{"compound": "PrFe2Ge2", "space_group": "I4/mmm", "system": "[100], [001] shear strain component = +3.38%", "method": "MACE-MPA-0 (machine-learned potential)", "energy relative to the unstrained structure [meV/atom]": 3.901, "shear stress [GPa]": 2.148}
{"compound": "Li6NBr3", "space_group": "Fm-3m", "system": "under an applied pressure of 16 GPa", "method": "SevenNet-0 (machine-learned potential)", "remark": "without LO-TO splitting", "ω_max(Γ) [1/cm]": 858}
{"compound": "MgGe2TiTe5", "space_group": "P3m1", "system": "[1-100], [0001] shear strain component = +2.25%", "method": "LAK", "net magnetic moment μ [μB per atom]": 0.0}
{"compound": "PbCdS2", "space_group": "I4/mcm", "system": "under an applied pressure of 1.5 GPa", "method": "SevenNet-0 (machine-learned potential)", "average volume per atom [A^3/atom]": 23}
{"compound": "In2AlP2Sb", "space_group": "Imm2", "method": "GGA-PBEsol", "remark": "doubtful: the gap is so narrow that the bands may be inverted", "harmonic average of the effective mass of holes over crystal directions [m₀]": 0.097}
{"compound": "ScCl3 (scandium chloride)", "space_group": "R-3", "system": "+4.5% (0001) biaxial strain, out-of-plane dimension fixed", "method": "PET-OMat-S+D3(BJ) (machine-learned potential)", "lowest q = 0 optical phonon frequency ν_opt (minus sign if imaginary) [1/cm]": 70.49}
{"compound": "WMoSe4", "space_group": "P-6m2", "system": "(0001) biaxial strain, ε = -2%", "method": "HSE06@PBE", "calculated band gap [eV]": 1.4, "measured": "Mo0.5W0.5Se2 (monolayer, P63/mmc): optical gap 1.57 eV (monolayer, 300 K, photoluminescence)"}
{"compound": "Na3PS4 (sodium thiophosphate)", "space_group": "P-421c", "system": "under an applied pressure of 1.5 GPa", "method": "HSE06@PBE", "calculated band gap [eV]": 3.1, "measured": "Na3PS4 (P-421c) at ambient pressure: band gap 4.05 eV (powder, UV-vis diffuse reflectance)"}